At the PET-OMAD-S (machine-learned potential) level, Pd (Fm-3m) shows a polycrystalline P-wave velocity of 4.526 km/s, a polycrystalline shear wave velocity of 1.631 km/s and a θD from elastic constants of 226.0 K. Measurements on it find a longitudinal speed of sound of 4.54 km/s (fcc, 293 K), a transverse speed of sound of 1.958 km/s (298 K, quasi-isotropic) and a Debye temperature of 275 K (from elastic constants, elastic constants extrapolated to 0 K). At the WC level, β-HgS (F-43m) shows a polycrystalline P-wave velocity of 3.252 km/s, a polycrystalline shear wave velocity of 1.413 km/s and a θD from elastic constants of 161.2 K. In the lab, HgS (cinnabar, P3121) shows a longitudinal speed of sound of 2.4 km/s and a transverse speed of sound of 1.27 km/s. In the lab, HgS (phase not stated) shows a Debye temperature of 152 K (calorimetric, extrapolated to 0 K). At the PET-MAD-S 1.6 (machine-learned potential) level, cubic NSc shows a polycrystalline P-wave velocity of 9.947 km/s, a polycrystalline shear wave velocity of 6.266 km/s and a θD from elastic constants of 916.9 K. Experiment gives NSc (Fm-3m) a Debye temperature of 721 K. According to PBE+D3(BJ), cesium rubidium tin iodide (CsRbSnI6) (F-43m) (remark: doubtful) has a polycrystalline P-wave velocity of 1.976 km/s, a polycrystalline shear wave velocity of 0.945 km/s and a θD from elastic constants of 90.27 K. According to EAM (force field), L12 AgAu3 (Pm-3m) has a polycrystalline P-wave velocity of 3.395 km/s, a polycrystalline shear wave velocity of 1.366 km/s and a θD from elastic constants of 179.8 K. At the PET-MAD-S 1.6 (machine-learned potential) level, titanium germanide (TiGe) (Fm-3m) (lattice parameters set to ZrGe values) shows a polycrystalline P-wave velocity of 3.733 km/s, a polycrystalline shear wave velocity of 1.875 km/s and a θD from elastic constants of 229.1 K. According to PET-MAD-S 1.6 (machine-learned potential), titanium nitride (TiN) has a polycrystalline P-wave velocity of 9.215 km/s, a polycrystalline shear wave velocity of 5.343 km/s and a θD from elastic constants of 832.4 K. Experiment gives TiN (Fm-3m) a longitudinal speed of sound of 9.4 km/s (Brillouin scattering), a transverse speed of sound of 5.72 km/s (Brillouin scattering) and a Debye temperature of 636 K (B1, calorimetric, computed per mole of metal atoms only, low-temperature specific heat). According to MACE-MPA-0 (machine-learned potential), rock-salt ZnTe (Fm-3m) has a polycrystalline P-wave velocity of 3.386 km/s, a polycrystalline shear wave velocity of 1.819 km/s and a θD from elastic constants of 210.0 K. Measurements on ZnTe (F-43m) find a longitudinal speed of sound of 3.8 km/s (298 K) and a Debye temperature of 219.3 K (calorimetric, extrapolated to 0 K). According to SevenNet-0 (machine-learned potential), scandium osmium oxide (Sc2Os2O7) (Fd-3m) has a polycrystalline P-wave velocity of 6.213 km/s, a polycrystalline shear wave velocity of 3.019 km/s and a θD from elastic constants of 450.7 K. According to PBE, zirconium chromium nitride (ZrCrN2) (P4/mmm) has a polycrystalline P-wave velocity of 8.044 km/s, a polycrystalline shear wave velocity of 4.747 km/s and a θD from elastic constants of 706.3 K. At the PBEsol level, antiperovskite BPbSc3 shows a polycrystalline P-wave velocity of 5.510 km/s, a polycrystalline shear wave velocity of 3.461 km/s and a θD from elastic constants of 418.9 K. At the EAM (force field) level, Al shows a polycrystalline P-wave velocity of 6.358 km/s, a polycrystalline shear wave velocity of 3.084 km/s and a θD from elastic constants of 404.4 K. In the lab, it shows a longitudinal speed of sound of 6.26 km/s (293 K, isotropic solid), a transverse speed of sound of 3.13 km/s and a Debye temperature of 394 K (fcc, mean value). According to SevenNet-0 (machine-learned potential), intermetallic KIrIn (F-43m) has a polycrystalline P-wave velocity of 3.129 km/s, a polycrystalline shear wave velocity of 1.730 km/s and a θD from elastic constants of 192.6 K. At the PET-OMAD-S (machine-learned potential) level, cubic O3SrW shows a polycrystalline P-wave velocity of 5.807 km/s, a polycrystalline shear wave velocity of 2.663 km/s and a θD from elastic constants of 384.7 K. At the r2SCAN level, ST12 C shows a polycrystalline P-wave velocity of 17.53 km/s, a polycrystalline shear wave velocity of 11.98 km/s and a θD from elastic constants of 2185 K. As measured, C (cubic, Fd-3m) has a longitudinal speed of sound of 18.2 km/s. As measured, C (diamond, Fd-3m) has a transverse speed of sound of 12.3 km/s (derived from measured elastic constants) and a Debye temperature of 1860 K (approximate value). At the PBEsol level, intermetallic CoCu3 (Cmmm) shows a polycrystalline P-wave velocity of 5.415 km/s, a polycrystalline shear wave velocity of 2.745 km/s and a θD from elastic constants of 411.0 K. At the CHGNet 0.3.0 (machine-learned potential) level, rock-salt CrN (remark: not the ground state) shows a polycrystalline P-wave velocity of 6.036 km/s, a polycrystalline shear wave velocity of 2.710 km/s and a θD from elastic constants of 437.6 K. According to PET-MAD-S 1.6 (machine-learned potential), TaMo (Pm-3m) has a polycrystalline P-wave velocity of 4.560 km/s, a polycrystalline shear wave velocity of 2.361 km/s and a θD from elastic constants of 307.4 K. At the r2SCAN level, cubic HgTe (F-43m) (remark: doubtful) shows a polycrystalline P-wave velocity of 2.752 km/s, a polycrystalline shear wave velocity of 1.320 km/s and a θD from elastic constants of 134.5 K. As measured, it has a longitudinal speed of sound of 2.76 km/s (298 K) and a Debye temperature of 141.5 K. According to CHGNet 0.3.0 (machine-learned potential), intermetallic YBi (Fm-3m) (lattice parameters set to YSb values) has a polycrystalline P-wave velocity of 3.409 km/s, a polycrystalline shear wave velocity of 1.305 km/s and a θD from elastic constants of 141.8 K. At the r2SCAN level, Rb2BiNbO6 (Fm-3m) shows a polycrystalline P-wave velocity of 6.581 km/s, a polycrystalline shear wave velocity of 3.988 km/s and a θD from elastic constants of 543.9 K. According to MACE-MPA-0 (machine-learned potential), Co3Te4 (Fd-3m) has a polycrystalline P-wave velocity of 4.375 km/s, a polycrystalline shear wave velocity of 2.365 km/s and a θD from elastic constants of 284.5 K. According to MACE-MPA-0 (machine-learned potential), rock-salt VH (Fm-3m) (remark: doubtful: the cell is unstable against strain in DFT) has a polycrystalline P-wave velocity of 6.558 km/s, a polycrystalline shear wave velocity of 2.498 km/s and a θD from elastic constants of 423.8 K. According to PET-OMat-S (machine-learned potential), TlGeI3 (Pm-3m) has a polycrystalline P-wave velocity of 2.566 km/s, a polycrystalline shear wave velocity of 1.375 km/s and a θD from elastic constants of 132.0 K. At the PBEsol level, Ni shows a polycrystalline P-wave velocity of 6.354 km/s, a polycrystalline shear wave velocity of 3.446 km/s and a θD from elastic constants of 524.4 K. In experiments on it, the longitudinal speed of sound is 6.04 km/s (polycrystal, 295 K), the transverse speed of sound is 3.15 km/s (298 K, isotropic average from elastic moduli) and the Debye temperature is 450 K (low-temperature value). At the GFN1-xTB (tight binding) level, Rh (Fm-3m) shows a polycrystalline P-wave velocity of 5.102 km/s, a polycrystalline shear wave velocity of 2.722 km/s and a θD from elastic constants of 373.7 K. Experiment gives it a longitudinal speed of sound of 6190 m/s (fcc, 293 K), a transverse speed of sound of 3470 m/s, or 3.47 km/s and a Debye temperature of 528.6 K (polycrystal, calorimetric, adiabatic calorimetry at 1.4-4.2 K). At the SevenNet-l3i5 (machine-learned potential) level, Ca3Ga (Fm-3m) shows a polycrystalline P-wave velocity of 3.391 km/s, a polycrystalline shear wave velocity of 1.130 km/s and a θD from elastic constants of 123.1 K. At the PBEsol level, C15 Laves phase BaPd2 (lattice parameters set to BaRh2 values) shows a polycrystalline P-wave velocity of 4.137 km/s, a polycrystalline shear wave velocity of 1.997 km/s and a θD from elastic constants of 248.3 K. According to PET-OMAD-S (machine-learned potential), cubic Laves phase NaPt2 has a polycrystalline P-wave velocity of 4.247 km/s, a polycrystalline shear wave velocity of 2.379 km/s and a θD from elastic constants of 304.1 K. According to r2SCAN, rock-salt SnS (Fm-3m) has a polycrystalline P-wave velocity of 4.508 km/s, a polycrystalline shear wave velocity of 2.557 km/s and a θD from elastic constants of 291.5 K. In the lab, SnS (Pnma) shows a longitudinal speed of sound of 3715 m/s (ultrasonic pulse echo), a transverse speed of sound of 1701 m/s (ultrasonic pulse echo) and a Debye temperature of 190 K (effective lattice temperature seen by Sn, high-temperature region, 119Sn Mössbauer recoil-free fraction). According to SevenNet-0 (machine-learned potential), intermetallic Cu3Ni (Pm-3m) has a polycrystalline P-wave velocity of 4.810 km/s, a polycrystalline shear wave velocity of 2.159 km/s and a θD from elastic constants of 320.6 K. At the SevenNet-0 (machine-learned potential) level, O4PbSi (F-43m) shows a polycrystalline P-wave velocity of 4.695 km/s, a polycrystalline shear wave velocity of 1.883 km/s and a θD from elastic constants of 217.0 K.